rhombohedral La₃ErO₆ (space group R3̄) by r2SCAN -> shear modulus 46 GPa, Young's modulus 124 GPa
monoclinic NiTaO₄ (space group P2/c) by r2SCAN -> bulk modulus 204 GPa
geikielite (magnesium metatitanate), gap: HSE06, wavelength: 589, thickness: 500 by r2SCAN with independent particles and HSE06's gap -> spread of the onset of absorption between polarisations 0.00 eV, absorption coefficient at 589 nm 0.00 per μm, limiting solar efficiency of a film 500 nm thick 0.0 %, electronic permittivity by independent particles 4.18, Abbe number 30.7
cubic La₃ScO₆ (space group Ia3̄) by HSE06 -> theoretical least direct gap 4.21 eV, theoretical band gap with spin-orbit coupling 3.96 eV, density 5.60 g/cm³, energy above competing phases 108 meV/atom
tetragonal HfTi₄N₄ (space group I4/m) by r2SCAN -> redness a* less yellowness b* -13.6
triclinic LiCo₈O₁₆ (space group P1̄) by r2SCAN+U+rVV10 -> shear modulus 45 GPa, Young's modulus 114 GPa
Li2NiMn(PO4)2 (space group P21/m) by r2SCAN+U -> density 3.66 g/cm³, energy above competing phases 4 meV/atom
trigonal Sc₂TaCo₃ (space group P3̄m1), start: r²SCAN by G₀W₀@r2SCAN -> lifetime of electrons at 2 eV by G0W0 8.4 fs, inelastic mean free path of electrons at 2 eV by G0W0 1.9 nm, lifetime of holes at 2 eV by G0W0 9.5 fs, inelastic mean free path of holes at 2 eV by G0W0 1.4 nm, inelastic mean free path of electrons at 5 eV by G0W0 0.7 nm
triclinic Cu₃Mo₂O₉ (space group P1̄) by r2SCAN+U -> volume 13.4 Å³ per atom [measured: Cu3Mo2O9 (Pna21): volume 13.74 Å³/atom (diffraction)]
orthorhombic GeAsSe (space group Pnna) by Boltzmann equation in r2SCAN+rVV10 -> share of the lattice thermal conductivity that is tunnelling between modes at 300 K by the Boltzmann equation in r2SCAN 3.24 %, ratio of the best direction's lattice thermal conductivity to the worst's at 300 K by the Boltzmann equation in r2SCAN 6.61, lattice thermal conductivity in its worst direction at 300 K by the Boltzmann equation in r2SCAN 0.79 W/(m K), mean width of the phonons, as a share of their frequency, at 300 K by the Boltzmann equation in r2SCAN 0.79 %, mean lattice thermal conductivity at 300 K by the Boltzmann equation in r2SCAN 3.60 W/(m K)
cubic CaTe (calcium telluride) (space group F4̄3m) by r2SCAN -> shear modulus 4 GPa, Young's modulus 12 GPa
trigonal ScTi₂N₃ (space group P3̄m1) by r2SCAN -> density 5.02 g/cm³, energy above competing phases 0 meV/atom, states at Fermi level 0.33 per eV per atom
hexagonal Y₃CuAl₃Si₂ (space group P6̄2m) by PBEsol -> phonon-limited resistivity at 300 K along the best direction 31.46 μΩ cm, ratio of the highest to the lowest resistivity by direction 1.64, phonon-limited resistivity at 77 K by Ziman's formula 4.25 μΩ cm, rise of the phonon-limited resistivity with temperature at 300 K 0.385 % per K, Drude lifetime of the electrons at 300 K 11.5 fs, plasma energy in PBEsol 3.43 eV
tetragonal Ag₂MgGeS₄ (space group I4̄), bands: hse06, direction: fastest, kelvin: 300, field: 100, length: 50, mass: 0.24, screening: 0.07 by ensemble Monte Carlo (on r2SCAN's valleys corrected by HSE06, with an input set by hand) (remark: with an input chosen by hand) -> mean velocity of electrons over their first 50 nm at 100 kV/cm 1.48 10⁷ cm/s, electron mobility along the field by Monte Carlo 270 cm²/(V s)
monoclinic Zn₃Se₂S (space group Cc) by strained cells' levels (r2SCAN, without spin-orbit coupling) -> electrons' deformation potential 6.5 eV
AuPb3 (space group I-42m) by PBEsol, from the Fermi surface -> mean plasma frequency 3.96 eV
trigonal Ba₃CdNb₂O₉ (barium cadmium niobate) (space group P3̄c1) by HSE06 -> theoretical band gap 4.51 eV
cubic Sc₂OsPt (space group Fm3̄m) by r2SCAN+rVV10 -> bulk modulus 175 GPa
chalcopyrite BeSiAs₂(102) surface by r2SCAN -> surface energy 1.05 J/m²
tetragonal AgBiOS (space group P4/nmm) by BSE on r2SCAN -> linear dichroism of the O K edge 0.354 Mb, depth of the O K edge's first peak under the conduction band by the Bethe-Salpeter equation -1.9 eV
tetragonal Hf₃Pd₅ (space group P4/mmm) by r2SCAN+rVV10 -> density 13.09 g/cm³, energy above competing phases -4 meV/atom, cohesive energy 6.11 eV/atom, states at Fermi level 0.43 per eV per atom
tetragonal MnNi₅As (space group P4/mmm) by r2SCAN, harmonic -> top of the phonon spectrum by r2SCAN 332 cm⁻¹, lowest phonon among the waves that double the cell (negative if imaginary) by r2SCAN 78 cm⁻¹, ratio of the lowest phonon gap's upper edge to its lower (1 if there is no gap) by r2SCAN 1, harmonic heat capacity per volume at 298 K by r2SCAN 3.172 MJ/(m³·K)
orthorhombic TaRuP (space group Pnma) by r2SCAN -> net moment 0.00 μB per atom
AgSn2Te3 (space group P-3m1) by Meep, on r2SCAN -> wire-grid extinction ratio at 365 nm 31.4 dB, wire-grid transmittance at 365 nm 74 %
cubic Sc₄Ru₇Ge₆ (space group Im3̄m) by r2SCAN -> bulk modulus 175 GPa
spinel cobalt ferrite, element: O by r2SCAN+U, with a core hole and no reference -> mean O 1s binding energy with a core hole in r2SCAN+U 529.16 eV
La3BiSe6 (space group Cmc21) by r2SCAN -> electronic permittivity by r2SCAN 7.71
orthorhombic magnesium germanium nitride (space group Pna2₁) by r2SCAN -> hydrostatic piezoelectric coefficient 0.6 pC/N, least principal strain coefficient in a field along the polar axis -3.8 pC/N, largest piezoelectric shear coefficient 8.3 pC/N, largest coupling of a shear thickness vibration 7.8 %
monoclinic BiS₂ (bismuth disulfide) (space group C2/m) by HSE06+D3 -> theoretical least direct gap 1.85 eV, density 6.73 g/cm³, energy above competing phases 3 meV/atom
rhombohedral La₂SnTe(101̄7) surface (space group R3̄m) by r2SCAN -> surface energy 0.68 J/m²
tetragonal MgTi₄N₅ (space group I4/m) by isotropic Eliashberg theory in r2SCAN -> superconducting temperature by isotropic Eliashberg theory in r2SCAN 2.4 K
orthorhombic PtSn₄ (space group Ccce) by the bands' velocities (r2SCAN, with PBEsol's spin-orbit correction) -> plasma energy in r2SCAN 3.35 eV